First-principles data

According to r2SCAN+rVV10, F-43m GaP(110) on P63/mmc BN(0001) has a work of separation W_sep of 0.257 J/m², a shortest interatomic distance across the interface of 3.43 angstrom and an interface dipole of 0.196 eV.
At the r2SCAN+rVV10 with HSE06 band edges level, PtS2(0001) (P-3m1) on top of ZnCl2(010) (Pna2_1) shows a hole barrier from the film into the substrate of 2.09 eV and an electron barrier from the substrate into the film of -2.28 eV.
According to r2SCAN+rVV10 with HSE06 band edges, P42/mnm GeO2(100) on Fm-3m LiF(100) has a hole barrier from the film into the substrate of -0.0216 eV and an electron barrier from the substrate into the film of -8.12 eV.
At the r2SCAN level, rock-salt HfN (No. 225) shows a volume per atom of 11.6 A^3/atom. In the lab, it shows a volume of 11.53 Å³/atom (diffraction).